Simulation summary

Sr8Cu16O15S [Fmm2] by HSE => mean atomic volume 15.3 A^3/atom
Sr-Pd-Ga compound SrPd2Ga3 [#191] by r²SCAN => mean atomic volume 18.6 A^3/atom
rock-salt BaO [Fm-3m], no spin by r²SCAN => mean atomic volume 21.3 A^3/atom
Hg2CdTe2S [#156] by r2SCAN+rVV10 => mean atomic volume 31.4 A^3/atom
RuGa15Bi8P8 (ruthenium gallium bismuth phosphide) [#1] by r2SCANh => mean atomic volume 24.9 A^3/atom
Nb-Rh-Al compound NbRh3Al2 [#164] by r²SCAN => mean atomic volume 14.4 A^3/atom
CuFeO3 (copper iron oxide) [#12] by r2SCAN+U => mean atomic volume 12.4 A^3/atom
BaHf(BO3)2 [#167] by r2SCAN+rVV10 => mean atomic volume 12.8 A^3/atom [measured: BaHf(BO3)2 (R3c): volume 13.00 Å³/atom (295 K, diffraction)]
Bi2S (bismuth sulfide) [#164] by r2SCAN+rVV10 => mean atomic volume 29.9 A^3/atom
Sr3TeO6 [R-3] by r²SCAN => mean atomic volume 15.0 A^3/atom [measured: Sr3TeO6 (P-1): volume 14.36 Å³/atom (296 K, diffraction)]
MgSb2(PO4)2(OH)2 [P1] by r²SCAN => mean atomic volume 12.9 A^3/atom
Zr-Zn-In compound Zr6ZnIn5 [#65] by r²SCAN => mean atomic volume 21.4 A^3/atom
Zr2Ge3 (zirconium germanide) [#71] by r²SCAN => mean atomic volume 18.8 A^3/atom
ZnGa2GeN4 [#31] by HSE => mean atomic volume 11.4 A^3/atom
Cs3Te22 (cesium telluride) [#87] by r2SCAN+rVV10 => mean atomic volume 37.4 A^3/atom
Na2Mg3Br8 (sodium magnesium bromide) [#166] by r²SCAN => mean atomic volume 28.2 A^3/atom